r2SCAN+rVV10 run on Fe₂Cu₂SeS₃ (C2) finished: formation energy per atom = -0.48 eV/atom
r2SCAN run on Zr2NiIn8 (P4/mmm) finished: formation energy per atom = -0.25 eV/atom
r2SCAN run on BeSrSi (P6̄m2) finished: formation energy per atom = -0.32 eV/atom
HSE06 run on ThLa₃O₅N (Pm) finished: formation energy per atom = -3.21 eV/atom
r2SCAN+rVV10 run on elpasolite Cs2NaLaCl6 (Fm-3m) finished: formation energy per atom = -2.53 eV/atom [experiment: formation enthalpy -2391 kJ/mol (ideal cryolite (elpasolite), cubic, single crystal, 298 K, solution calorimetry with thermochemical cycle)]
r2SCAN run on Mn₃B₁₀ (P2/m) finished: formation energy per atom = -0.23 eV/atom
r2SCAN run on Al₈Fe₄Nb (I4/mmm) finished: formation energy per atom = -0.30 eV/atom
r2SCAN run on ZrLi₂Br₄Cl₂ (Fddd) finished: formation energy per atom = -1.82 eV/atom
PBE run on LaAsSe (Pnma) finished: formation energy per atom = -1.52 eV/atom
r2SCAN run on IrOs₂Hf₃ (P3̄m1) finished: formation energy per atom = -0.80 eV/atom
r2SCAN+rVV10 run on VCsOF₃ (P4bm) finished: formation energy per atom = -3.10 eV/atom
r2SCAN+U run on Fe₇O₈ (Immm) finished: formation energy per atom = -1.46 eV/atom